{"formula": "trigonal intermetallic CoPdNi", "sg": "P3m1, No. 156", "xc": "PBEsol", "lattice constant a [Å]": 2.590, "lattice constant c [Å]": 6.197}
{"formula": "rhombohedral gallium aluminum antimonide Ga2Al3Sb5", "sg": "R3m, No. 160", "xc": "PBE", "theoretical smallest direct gap [eV]": 0.355}
{"formula": "triclinic Si4Ge3Sn", "sg": "P1, No. 1", "case": "point defect Sb_Sn, 1-in-4 replacement", "xc": "PBE", "substitution energy [eV]": 0.47}
{"formula": "YVSi2", "sg": "Pmc21", "case": "(010) surface, 5.4 Å film", "xc": "LDA", "remark": "doubtful: it includes the strain energy of another functional's geometry", "surface energy [J/m²]": 1.83}
{"formula": "CsKPtCl3Br3", "sg": "R3m", "case": "(11-20) surface, 3.7 Å film", "xc": "HSEsol", "theoretical smallest direct gap [eV]": 3.187}
{"formula": "rhombohedral sodium bismuth disulfide (NaBiS2)", "sg": "R-3m, No. 166", "case": "(11-20) slab, film thickness 12.2 Å", "xc": "revPBE+D3(BJ)", "theoretical smallest direct gap [eV]": 1.824, "experiment": "NaBiS2 (alloy, Fm-3m): band gap 1.4 eV (nanostructure, optical absorption)"}
{"formula": "face-centered cubic copper", "case": "point defect Pd_Cu, 1-in-27 replacement", "xc": "PBEsol", "density of states within about 0.4 eV of the Fermi level [states/eV per atom]": 0.278}
{"formula": "rutile stannic oxide", "sg": "P4_2/mnm, No. 136", "case": "point defect Ge_Sn, 1-in-8 replacement", "xc": "r²SCAN+rVV10", "theoretical widest gap near the Fermi level [eV]": 1.542, "theoretical gap between filled and empty levels [eV]": 1.542, "experiment": "undoped SnO2 (P42/mnm): band gap 3.6 eV (bulk)"}